- La2BiO2 (I4/mmm), +1.6% biaxial strain in the (001) plane, other dimensions held: SevenNet-l3i5 (machine-learned potential) (remark: without LO-TO splitting) highest zone-center phonon frequency 392 cm⁻¹
- tetragonal Ge2 La1 Si1 Zn1 (#107): DFT-PBEsol (remark: without LO-TO splitting) highest zone-center phonon frequency 324 cm⁻¹
- orthorhombic Nb5 W1 (#65): DFT-PBEsol (remark: without LO-TO splitting) highest zone-center phonon frequency 212 cm⁻¹
- rhombohedral Ca1 O6 W1 Zn2 (#146): DFT-PBEsol (remark: without LO-TO splitting) highest zone-center phonon frequency 811 cm⁻¹
- tetragonal Fe2 Ru1 Zn3 (#123), in the Fe2RuAl3 lattice: DFT-PBEsol (remark: without LO-TO splitting) highest zone-center phonon frequency 280 cm⁻¹
- monoclinic Au1 Ga2 Mg4 Pt3 (#5), +1% biaxial strain parallel to (001): PET-OMAD-S (machine-learned potential) (remark: without LO-TO splitting) highest zone-center phonon frequency 283 cm⁻¹
- SnSe (P3m1), +1.2% biaxial strain in the (0001) plane: rVV10 (remark: doubtful: it relaxed to a cell whose proportions differ from the given one's by over 8%; without LO-TO splitting) highest zone-center phonon frequency 159 cm⁻¹
- rhombohedral Cu1 S1 Sb1 Si1 (#160): PET-OMAD-S (machine-learned potential) (remark: without LO-TO splitting) highest zone-center phonon frequency 528 cm⁻¹
- tetragonal Bi1 F4 Fr2 H2 K1 (#139): DFT-PBEsol (remark: without LO-TO splitting) highest zone-center phonon frequency 1231 cm⁻¹
- BaPbLu4O8 (Amm2), -3% biaxial strain in the (001) plane: DFT-r2SCAN (remark: without LO-TO splitting) highest zone-center phonon frequency 619 cm⁻¹
- L21 MnCo2Si: BLYP (remark: without LO-TO splitting) highest zone-center phonon frequency 268 cm⁻¹
- monoclinic Mo1 O4 Sr1 (#15): DFT-PBEsol (remark: doubtful: it relaxed to a cell whose proportions differ from the given one's by over 8%; without LO-TO splitting) highest zone-center phonon frequency 869 cm⁻¹ [experiment: Mo1 O4 Sr1 (I41/a): highest zone-centre phonon = 888 cm⁻¹ (spontaneous Raman)]
- RuSbAs (Pmn21), on the lattice of NiSbAs: PET-OMat-S (machine-learned potential) (remark: without LO-TO splitting) highest zone-center phonon frequency 286 cm⁻¹
- MgTaNi2 (P4/mmm): DFT-PBEsol (remark: without LO-TO splitting) highest zone-center phonon frequency 274 cm⁻¹
- cubic Cl6 Cs2 Li1 Tl1 (#225), under biaxial strain of +1.5% in the (001) plane, other dimensions fixed: DFT-r2SCAN (remark: without LO-TO splitting) highest zone-center phonon frequency 255 cm⁻¹
- wurtzite BP, +1.5% biaxial strain parallel to (11-20): DFT-HSE06 (remark: without LO-TO splitting) highest zone-center phonon frequency 828 cm⁻¹ [experiment: unstrained BP (zinc blende, F-43m): highest zone-centre phonon = 794 cm⁻¹ (300 K, Raman scattering)]
- cubic Hf1 Mn1 Pt1 Rh1 (#216): DFT-r2SCAN (remark: without LO-TO splitting) highest zone-center phonon frequency 196 cm⁻¹
- trigonal Mo3 S7 Sn1 Te1 (#156): rVV10 (remark: without LO-TO splitting) highest zone-center phonon frequency 415 cm⁻¹
- Ga3AlP3N (Pmm2): DFT-r2SCAN (remark: without LO-TO splitting) highest zone-center phonon frequency 534 cm⁻¹
- tetragonal Ag1 Cd1 Na1 S4 Sn1 (#82), in the NaAgZnSnS4 lattice: DFT-PBEsol (remark: without LO-TO splitting) highest zone-center phonon frequency 368 cm⁻¹
- tetragonal Cd1 Na1 P1 Se4 (#82): MACE-MPA-0 (machine-learned potential) (remark: doubtful: it relaxed to a cell whose proportions differ from the given one's by over 8%; without LO-TO splitting) highest zone-center phonon frequency 360 cm⁻¹
- orthorhombic Cd2 Pb1 S3 (#44): MACE-MPA-0 (machine-learned potential) (remark: without LO-TO splitting) highest zone-center phonon frequency 247 cm⁻¹
- tetragonal Ba2 Ga1 Nb1 O6 (#139), in the Sr2GaNbO6 lattice: DFT-r2SCAN (remark: without LO-TO splitting) highest zone-center phonon frequency 848 cm⁻¹
- orthorhombic Cu1 Mg2 O4 Zn1 (#25): r²SCAN+rVV10 (remark: without LO-TO splitting) highest zone-center phonon frequency 717 cm⁻¹